Compound, Symmetry, Case, measured, Theory, Remark, E_vac − EF [eV]
TiGeSi, Imm2, "(010) surface, 7.0 Å film", -, r²SCAN, -, 4.3
dhcp Al, -, "(101̄0) facet, thickness t = 9.9 Å", Al (phase not stated): work function = 4.28 eV (polycrystal or average over low-index faces), PBE+D3(BJ), -, 4.1
Ca2CuO2Cl2, I4/mmm, "(100) surface, 5.7 Å film", -, r²SCAN, -, 4.7
C54 TiSi₂, Fddd, "(001) facet, thickness t = 4.3 Å", TiSi2 (Fddd): work function = 3.95 eV, MS2, -, 3.9
TaSiC2, P63mc, "(11-20) surface, 8.0 Å film", -, GGA-PBE, -, 3.7
AgCuNiSn, -, "(110) film, about 9 Å thick, with Au for the outermost Sn", -, GGA-PBE, -, 4.6
HfMoSi, Pnma, "(010) surface, 3.5 Å film", -, GGA-PBEsol, -, 4.0
YbSi, -, "(001) film, about 8 Å thick, with C for the outermost Si", -, GGA-PBEsol, doubtful, 2.2
SrSi₂, P4₁32, "(001) facet, thickness t = 8.1 Å", -, r²SCAN, doubtful, 3.5
Zn₂La, Imma, "(110) facet, thickness t = 9.8 Å", -, GGA-PBEsol, -, 3.2
Ni2InSb, Pmn21, "(100) surface, 5.7 Å film", -, GGA-PBEsol, -, 4.6
Ag₂Mg, -, "(001)-oriented slab, thickness ≈ 10 Å, indexed as {0001} in the underlying hexagonal cell", -, r²SCAN+D3(BJ), -, 4.2
ordered Hf₀.₇₅Ti₀.₂₅Se₂, C2/m, "atomically thin sheet, 1-layer slab", -, LDA, -, 5.5
1T-VTe₂, -, "atomically thin sheet, 2-layer", "VTe2 (P-3m1): work function = 4.7 eV (film, 1 layer, (001) face, 300 K, synchrotron photoemission)", GGA-PBE, -, 4.5
CuCo₃, I4/mmm, "(100) facet, thickness t = 5.2 Å", -, revPBE, -, 3.8
Ga₃N₂As, I4̄m2, "(100) facet, thickness t = 3.5 Å", -, PBE+D3, -, 3.9
purple plague (Al2Au), Fm-3m, "(111) surface, 6.9 Å film", -, GGA-PBEsol, -, 4.5
CuCo, P6̄m2, "(112̄0) facet, thickness t = 6.2 Å", -, GGA-PBE, -, 4.5
Ru, -, "(0001)-oriented slab, approximately 9 Å thick, with Mo on the outermost Ru sites", -, GGA-PBEsol, -, 5.2
Cd₃Nb, -, "(111)-oriented slab, approximately 12 Å thick, with Ag on the outermost Cd sites", -, GGA-PBEsol, -, 4.3
ordered Hf₀.₅Zr₀.₅, P6̄m2, "(112̄0) facet, thickness t = 9.5 Å", -, GGA-PBEsol, -, 3.2
Cu₃Sb, -, "(100)-oriented slab, thickness: approx. 9 Å", -, GGA-PBE, -, 4.3
Ac, Fm3̄m, "(110) facet, thickness t = 9.8 Å", -, GGA-PBEsol, -, 2.8
bcc W, -, "(111) facet, thickness t = 21.1 Å", work function = 4.47 eV ((111) face), RPBE, -, 4.0
CdAuSb, F4̄3m, "(110) facet, thickness t = 4.7 Å", -, GGA-PBE, -, 4.2
half-Heusler PtYSb, -, "(110) facet, thickness t = 9.2 Å", -, r²SCAN, -, 3.6
orthorhombic W₂C, -, "(001) facet, thickness t = 5.2 Å", W2C (phase not stated): work function = 4.58 eV (thermionic emission), GGA-PBEsol, -, 4.1
RuCoNi, P3m1, "(11-20) surface, 3.9 Å film", -, GGA-PBE, -, 4.4
SnTaS₄, P2/m, "atomically thin sheet, 2-layer", -, rev-vdW-DF2, -, 5.8
ordered Ta₀.₅Nb₀.₅N, P6̄m2, "(112̄0) facet, thickness t = 5.9 Å", -, r²SCAN, -, 4.3
Sn₂Cu₂La, P4/nmm, "(100) facet, thickness t = 4.5 Å", -, r²SCAN, -, 4.1
Mo₂Nb, -, "(101̄0)-oriented slab, ≈12-Å-thick layer, film plane {211} in the underlying cubic frame, outermost Mo exchanged for Re", -, GGA-PBEsol, -, 4.5